Simulation summary

r2SCAN run on Pb2HfZrO6 [I4mm], (110) in-plane biaxial strain of -2% finished: computed lowest direct bandgap = 2.955 eV
GW (G₀W₀@PBE) run on 4H-silicon carbide [P63mc], -2% uniaxial deformation along [0001] finished: computed lowest direct bandgap = 4.377 eV [experimental value: unstrained SiC (cubic, F-43m): smallest direct gap 6.0 eV (300 K)]
HSE06 run on MoSe2 (molybdenum diselenide), nanosheet finished: computed lowest direct bandgap = 1.897 eV
HSE06@PBE run on HfZr3O8 [P-4m2], (001) in-plane biaxial strain of -3% finished: computed lowest direct bandgap = 6.391 eV
HSE06@PBE run on Ge2Bi3SbTe8, nanosheet, isotropic in-plane strain of -1.5% finished: computed lowest direct bandgap = 1.412 eV
PBE0+D3(BJ) run on Y3In2Al2GaN8 [Cm], +1.2% uniaxial deformation along [100] finished: computed lowest direct bandgap = 3.178 eV
PBE0@PBE run on In3P2As [P3m1], 33% unlike-species pairs, P3m1 ordering finished: computed lowest direct bandgap = 1.746 eV
r²SCANh run on Li2TaNbO6 [R-3] finished: computed lowest direct bandgap = 4.175 eV
GW (G₀W₀@LDA) run on InAl2P2As [P3m1] finished: computed lowest direct bandgap = 1.371 eV
HSE06 run on PbSnAs2, nanosheet finished: computed lowest direct bandgap = 1.455 eV
HSE06 run on BiSbSTe2, nanosheet, isotropic in-plane strain of +0.5% finished: computed lowest direct bandgap = 1.431 eV
LDA run on ScGaO3 [P63/mmc], (11-20) in-plane biaxial strain of +1.2% finished: computed lowest direct bandgap = 2.941 eV
HSE06@PBE run on Cd2ZnTe3 [I-4m2], at p = 3 GPa finished: computed lowest direct bandgap = 1.850 eV
GLLB-SC run on InAlN2 [Cm], -2.25% [010] uniaxial strain, lateral dimensions fixed finished: computed lowest direct bandgap = 2.468 eV [experimental value: Al0.5In0.5N (alloy, wurtzite, P63mc): optical gap 2.56 eV (film, sputtered on sapphire, degenerate n-type 10^20-10^21 cm-3, Burstein-Moss shifted)]
PBEsol run on Cd2SnZnO4 [Amm2] finished: computed lowest direct bandgap = 1.494 eV
HSEsol run on Hf2ZrTiO8 [P-42m], (001) in-plane biaxial strain of -2.4% finished: computed lowest direct bandgap = 5.135 eV
HSE06 run on KLaTi2O6 [P4/mmm] finished: computed lowest direct bandgap = 3.604 eV
HSE06@PBE run on MgZnO2 [P3m1] finished: computed lowest direct bandgap = 3.583 eV [experimental value: MgZnO2 (alloy, P63mc): band gap 4.5 eV (film)]
HSE06@PBE run on Al6AsP2Sb3 [Cm], +1.6% uniaxial deformation along [001] finished: computed lowest direct bandgap = 0.915 eV
LDA run on Ga3AlO6 [Cm], +1% uniaxial strain along [010] finished: computed lowest direct bandgap = 2.688 eV [experimental value: Al0.5Ga1.5O3 (alloy, monoclinic beta, C2/m): band gap 5.15 eV (film, XPS energy loss onset)]
PBE run on wurtzite tin carbide [P63mc], (0001) in-plane biaxial strain of +0.75% finished: computed lowest direct bandgap = 0.759 eV
HSE06@PBE run on Ga3AlP4 [Cm] finished: computed lowest direct bandgap = 2.252 eV
PBEsol0 run on wurtzite gallium arsenide [P63mc], +2.4% biaxial (0001) strain at constant perpendicular cell length finished: computed lowest direct bandgap = 1.321 eV [experimental value: unstrained GaAs (zincblende, F-43m): band gap 1.42 eV (300 K, spectroscopic ellipsometry)]
r²SCAN+rVV10 run on BiSb3Se2Te4 [R3m] finished: computed lowest direct bandgap = 0.253 eV
PBEsol+D3(BJ) run on GaAlAsSb [Pmm2] (remark: doubtful: the gap is so narrow that the bands may be crossed or inverted) finished: computed lowest direct bandgap = 0.173 eV
PBEsol run on Zn4TeSeS2 [Cm] finished: computed lowest direct bandgap = 0.865 eV
GW (G₀W₀@PBE) run on Ge4SSe3 [Pmm2] finished: computed lowest direct bandgap = 0.913 eV
HSE06@PBE run on LiBi2NbO6 [Pm], (010) in-plane biaxial strain of +3% finished: computed lowest direct bandgap = 3.775 eV
r²SCAN+D4 run on NaOH (sodium hydroxide) [Pbcm] finished: computed lowest direct bandgap = 4.418 eV
GW (G₀W₀@PBE) run on wurtzite MgSe [P63mc] finished: computed lowest direct bandgap = 3.978 eV [experimental value: MgSe (zincblende, F-43m): band gap 4.0 eV]
HSE06 run on BiSbSe4 [Cmcm] finished: computed lowest direct bandgap = 1.067 eV
r²SCAN+D3(BJ)-ATM run on Cu2In2SeS3 [C2] finished: computed lowest direct bandgap = 0.323 eV [experimental value: CuInSe0.5S1.5 (alloy, I-42d): band gap 1.33 eV (film, 295 K, optical transmission)]